- SnGe2SiSe8 (P2), Cl substituting for Se (next to 1 Si and 1 Sn), 1 in 16: PET-OMat-S+D3(BJ) (machine-learned potential) (remark: doubtful: it relaxed to a cell whose proportions differ from the given one's by over 8%) substitution energy -0.47 eV
- Pt3FeV2, (010) thin film, ~11 Å thick ({110} of the parent tetragonal lattice), outermost Pt replaced by Pd: PBEsol (remark: doubtful) magnetic moment 0.02 μB/atom
- Mn3Na2Cl8 (#166), O_Cl defect (3-fold site), 1 of 16 replaced: PBEsol lattice constant a 7.153 Å, lattice constant c 19.88 Å, mean distance from the doped site to its 3 nearest neighbours 1.967 Å, change in volume per atom -3.197 %
- ReTl2Cl2Br4 (#12): r2SCAN (remark: not the ground state) volume 29.9 Å³/atom
- Sn2SiGeS4Se4 (#1): HSE06+D3 volume 22.9 Å³/atom
- Ga2PdRhLa (#119), Ag_Pd defect, 1 of 5 replaced: r2SCAN+SOC (remark: doubtful: it includes the strain energy of another functional's geometry) substitution energy 1.47 eV
- HfSc2N2 (#166), Vac_Sc^0 defect, 35-atom supercell: r2SCAN density of states within about 0.4 eV of the Fermi level 0.495 states/eV per atom
- Bi5SbSe2Te7 (#8), 2D form, 1-layer: rVV10 electron affinity 4.74 eV
- CrRuPt4 (Amm2): PBEsol volume 14.3 Å³/atom
- RhBa6Sb2 (#157), H_i^0 defect, 27-atom supercell: PBEsol density of states within about 0.4 eV of the Fermi level 0.805 states/eV per atom
- YPt2Ge (P63/mmc), neutral Ge-on-Y antisite, 32-atom cell: r2SCAN+SOC density of states within about 0.4 eV of the Fermi level 0.376 states/eV per atom
- AgAu5Pd2 (#55), Cu_Au defect (site 1 of 3), 1 of 20 replaced: r2SCAN density of states within about 0.4 eV of the Fermi level 0.313 states/eV per atom
- 24R-SiC (R3m), Cl substituting for C (site 3 of 8), 12.5% Cl: HSE06 theoretical gap between filled and empty levels 0.000 eV
- LiO (C2/m): RS-DDH theoretical widest gap near the Fermi level 7.133 eV, theoretical gap between filled and empty levels 7.133 eV [observed: LiO (P63/mmc): optical gap = 3.0 eV (powder, 295 K, UV/Vis diffuse reflectance)]
- CuBSe2 (#33), Te_Se defect (site 1 of 2), 1 of 16 replaced: HSE06 theoretical widest gap near the Fermi level 2.554 eV, theoretical gap between filled and empty levels 2.554 eV
- Pd2TiSc (110) surface (#123), 4.5 Å thick film: SOGGA (remark: doubtful) density of states within about 0.2 eV of the Fermi level 1.151 states/eV per atom
- La3Cr2N6 (I4/mmm): HSE06 density of states within about 0.4 eV of the Fermi level 0.286 states/eV per atom, spin polarisation near the Fermi level 91.77 %
- YGd3O6 (#148), Al_Y defect (site 2 of 2), 1 of 4 replaced: PBEsol lattice constant a 9.527 Å, lattice constant c 11.30 Å, mean distance from the doped site to its 6 nearest neighbours 2.004 Å, change in volume per atom -2.892 %
- HgBa2AsP (#36): r2SCAN formation energy -1.04 eV/atom
- Ag4Pt5 (110) surface (#139), 12.0 Å thick film: PBEsol work function 5.08 eV
- Zn3Mg2SSe4 (#160), Cd_Mg defect (site 2 of 2), 1 of 8 replaced: PBEsol substitution energy 1.34 eV
- Mo13Nb3 (#38): OFR2 density of states within about 0.4 eV of the Fermi level 0.552 states/eV per atom
- AlNiTh (10-10) surface (#189), 18.0 Å thick film: MGGAC work function 2.90 eV
- AlMg3Ba2Ge4 (#115), As_Ge defect (site 1 of 3), 5% As doping: r2SCAN (remark: doubtful: the cells may differ in a second way, such as a distortion that only some of them made, so their differences needn't come from the stated change) lattice constant a 4.696 Å, lattice constant c 10.99 Å, mean distance from the doped site to its 4 nearest neighbours 2.690 Å, change in volume per atom 0.239 %